{"compound": "sodium barium lanthanum bromide (NaBaLaBr6)", "space_group": "P3, trigonal", "system": "under biaxial strain of -1% in the (0001) plane", "method": "PET-MAD-S 1.6 (machine-learned potential)", "volume [Å³ per atom]": 30.4}
{"compound": "yuanjiangite (AuSn)", "system": "-1.5% strain applied along the [0001] axis", "method": "AM05", "volume [Å³ per atom]": 22.6, "experimental value": "unstrained AuSn (P63/mmc): volume = 22.35 Å³/atom (diffraction)"}
{"compound": "WPdTe3Se", "space_group": "P3m1, trigonal", "method": "PET-OMAD-S (machine-learned potential)", "volume [Å³ per atom]": 23.4}
{"compound": "intermetallic SrCaNi8Sn4", "space_group": "I422, tetragonal", "method": "r2SCAN-L", "volume [Å³ per atom]": 16.8}
{"compound": "cadmium manganese selenide (CdMnSe2)", "space_group": "Cm, monoclinic", "system": "under biaxial strain of +1.6% in the (001) plane", "method": "PET-OMat-S (machine-learned potential)", "volume [Å³ per atom]": 28.2}
{"compound": "Mn5Co", "space_group": "Amm2", "method": "PET-OMat-S (machine-learned potential)", "volume [Å³ per atom]": 10.6}
{"compound": "intermetallic CaAuBi", "space_group": "P4/nmm, tetragonal", "method": "PBEsol", "volume [Å³ per atom]": 26.4, "experimental value": "CaAuBi (F-43m): volume = 26.80 Å³/atom (diffraction)"}
{"compound": "intermetallic Ta3Pb", "space_group": "I-42m, tetragonal", "system": "under biaxial strain of -3% in the (110) plane", "method": "r2SCAN", "volume [Å³ per atom]": 19.6}
{"compound": "Ga2Si2Se7", "space_group": "C2/m, monoclinic", "method": "SCAN", "volume [Å³ per atom]": 25.5}
{"compound": "NaGaSe2", "space_group": "Ibam", "method": "rev-vdW-DF2", "volume [Å³ per atom]": 23.0}
{"compound": "niobium diphosphide", "space_group": "C2/m, monoclinic", "system": "under biaxial strain of +2% in the (001) plane", "method": "HSE06", "volume [Å³ per atom]": 16.1}
{"compound": "ZnIn2GeO6", "space_group": "R3", "method": "LDA", "volume [Å³ per atom]": 11.0}
{"compound": "intermetallic Pd3Al", "space_group": "Fm-3m, cubic", "method": "PET-MAD-S 1.6 (machine-learned potential)", "volume [Å³ per atom]": 14.7}
{"compound": "intermetallic PtAlIn", "space_group": "P4/nmm, tetragonal", "system": "+2.25% strain applied along the [100] axis", "method": "r2SCAN-L", "volume [Å³ per atom]": 19.8}
{"compound": "Cs2LiAlH6", "space_group": "Fm-3m", "method": "PBEsol", "volume [Å³ per atom]": 14.3}
{"compound": "Pt8SeS7", "space_group": "P1", "system": "-1.6% uniaxial strain along [010]", "method": "r2SCAN", "volume [Å³ per atom]": 17.4}